First-principles data

DFT (LDA) predicts that K₂TlGaSe₆ (potassium thallium gallium selenide) in Cm, #8 (remark: doubtful: it includes the strain energy of another functional's geometry) has a heat of formation of -0.45 eV per atom.
WC predicts that InO in I4/mmm has a calculated E_gap of 0.47 eV.
DFT (PBEsol) predicts that BaCd₂O₃ (barium cadmium oxide) in P3̄m1, #164 has a volume of 15.2 Å³/atom.
hybrid DFT (HSE06) predicts that zinc(II) oxide (+1.6% (112̄0) biaxial strain, out-of-plane dimension fixed) has a calculated min. direct gap of 2.233 eV. In experiments on unstrained ZnO (P63mc), the band gap is 3.3 eV (298 K).
r2SCAN+D4 predicts that Ga₃Al₂Bi₂Sb₃ (gallium aluminum bismuth antimonide) in C2, #5 has a heat of formation of -0.12 eV per atom.
DFT (PBEsol) predicts that ordered Cs₀.₅Rb₀.₅AlS₂ in C2, #5 (uniaxially strained by -1% along [010]) has an ε(0) of 8.6.
r2SCANh predicts that BaSrBiF in P4/nmm has a calculated E_gap of 1.55 eV.
MACE-MPA-0 (machine-learned potential) gives Ag2VPO6 in C2/m (+2% biaxial strain in the (010) plane) a volume of 13.7 Å³/atom. In experiments on unstrained Ag2VPO6 (C2/m), the volume is 12.33 Å³/atom (diffraction).
r2SCAN+D3(BJ) predicts that Bi4SOSe2Cl4 in Cm has a mass density of 6.045 g/cm^3, an average nearest-neighbour interatomic distance of 2.616 Å, a lattice parameter a of 23.02 Å, a b lattice parameter of 3.945 Å, a cell parameter along the c axis of 7.531 Å and a β (conventional cell) of 108.0 degrees.
DFT (r2SCAN) predicts that cadmium metagermanate in R3̄c, #167 has a volume of 10.4 Å³/atom. As measured, CdGeO3 (C2/c) has a volume of 12.98 Å³/atom (diffraction).
hybrid DFT (HSE06) gives BaRu2O6 in P-31m a heat of formation of -1.30 eV per atom.
LDA+U gives CaMnBr₆ (calcium manganese bromide) in C2, #5 a magnetization M of 0.38 Bohr magnetons per atom.
DFT (r2SCAN) predicts that Hg3 S1 Te2 in C2, #5 has a volume of 30.8 Å³/atom.
r2SCAN-L gives ordered Rb₀.₈Li₀.₂H in R3̄m, #166 (remark: doubtful) an effective mass of electrons of 0.51 mₑ.
DFT (LDA) predicts that ordered K₀.₅Na₀.₅AgSe in P3̄m1, #164 has a calculated E_gap of 0.00 eV.
DFT (r2SCAN) predicts that V₈Au intermetallic in I4/mmm, #139 ((001) plane strained biaxially by -1%) (remark: without LO-TO splitting) has a highest optical phonon frequency at Γ of 346 cm-1.